DFT results

CdZnSSe (No. 156), at the lattice parameters of HgZnSSe
functional: DFT-LDA
compression modulus: 62 GPa

BN (P-6m2), -3% biaxial strain in the (0001) plane, other dimensions held
functional: HSE06@PBE
theoretical VBM–CBM gap: 5.84 eV
measured: unstrained BN (P-6m2): optical gap = 6.04 eV (deep-UV cryogenic micro-photoluminescence of the exciton)

SnHfO4 (No. 65)
functional: PET-OMat-S (machine-learned potential)
cell volume per atom: 12.7 Å³ per atom

β-PdCu
functional: r2SCAN meta-GGA
remark: doubtful
DOS within ~0.2 eV of EF: 0.573 states/eV per atom

MgGeN2 (R3m)
functional: PET-MAD-S 1.6 (machine-learned potential)
formation energy: -0.54 eV per atom

BaSi2 (No. 166)
functional: r2SCAN meta-GGA
cell volume per atom: 27.5 Å³ per atom
measured: BaSi2 (P-3m1): volume = 25.20 Å³/atom (diffraction)

galena (PbS) (No. 225)
functional: r2SCAN meta-GGA
lattice parameter a: 5.974 Å
calculated density: 7.455 g/cc
average distance from each atom to its closest neighbor: 2.987 Å
measured: a = 5.936 Å (halite, 298 K), density = 7500 kg/m³ (cubic, 299 K)

VH2 (No. 225), at the lattice parameters of NbH2
functional: DFT (PBE)
DOS within ~0.2 eV of EF: 0.661 states/eV per atom
mean Fermi velocity ⟨vF⟩: 2.593 10⁵ m/s
spin polarisation of the electronic states near the Fermi level: 33.91 %
maximum local spin moment: 1.405 Bohr magnetons

rock-salt CaS (No. 225), +2% axial strain in the [001] direction
functional: WC
hole conductivity effective mass (directional harmonic mean): 0.478 m_e

NbZrRuC (No. 187)
functional: DFT (PBEsol)
compression modulus: 222 GPa

NbMo (P4/mmm), 3 + 3 superlattice
functional: DFT (PBEsol)
Debye temperature from elastic constants: 390.4 K
measured: Nb0.5Mo0.5 (alloy, bcc, Im-3m): Debye temperature = 380 K (calorimetric)

alpha-MoB2 (P6/mmm)
functional: DFT (PBEsol)
ρλ figure of merit for basal-plane transport: 5.537 10⁻¹⁶ Ω m²
c-axis resistivity scaling figure of merit (ρ0λ): 4.528 10⁻¹⁶ Ω m²

NaI (No. 225)
functional: HSE06 hybrid DFT
theoretical direct band gap: 4.894 eV
measured: band gap = 5.8 eV

SiSe2 (No. 92)
functional: PET-OMAD-S (machine-learned potential)
remark: without LO-TO splitting
top zone-centre optical mode: 462 cm⁻¹
measured: SiSe2 (bulk chain structure of edge-sharing tetrahedra, Ibam): highest zone-centre phonon = 515 cm⁻¹ (Raman)

zinc-blende InP, -1.2% axial strain in the [110] direction
functional: PBE+D3
hole conductivity effective mass (directional harmonic mean): 0.124 m_e
measured: unstrained InP (F-43m): hole mass = 0.64 m_e

cubic BSb
functional: AM05
static k value: 11.9

rock-salt BaTe, under uniaxial strain of +1.5% in the [110] direction, other dimensions fixed
functional: HSEsol
theoretical direct band gap: 2.615 eV

ZrHfC2 (P-6m2)
functional: DFT (PBEsol)
cell volume per atom: 12.4 Å³ per atom

Nb2TaC3 (P-3m1)
functional: r2SCAN meta-GGA
DOS within ~0.2 eV of EF: 0.309 states/eV per atom
isotropic shear modulus μ (Hill approximation): 216.7 GPa
Hill Young's modulus EH: 530.4 GPa
stiffness matrix element C11: 596.4 GPa
stiffness matrix element C12: 165.8 GPa
stiffness matrix element C13: 198.3 GPa

SiSn (P63mc), +2.25% biaxial strain in the (0001) plane, other dimensions held
functional: DFT (PBEsol)
E(ε) − E(0): 12.16 meV atom⁻¹
average in-plane normal stress (+ tensile, − compressive): 3.086 GPa

O3-type NaCoO2, external pressure of 10 GPa
functional: DFT (PBEsol)
relative volume variation: -5.660 %

AlGaSb2 (No. 115)
functional: r2SCAN meta-GGA
cell volume per atom: 29.2 Å³ per atom

ScInGaN3 (No. 156)
functional: DFT (PBEsol)
cell volume per atom: 11.0 Å³ per atom

rock-salt SrTe (No. 225), biaxially strained by -0.8% in the (001) plane
functional: GLLB-SC
theoretical VBM–CBM gap: 3.25 eV
measured: unstrained SrTe (Fm-3m): smallest direct gap = 3.6 eV (optical spectroscopy)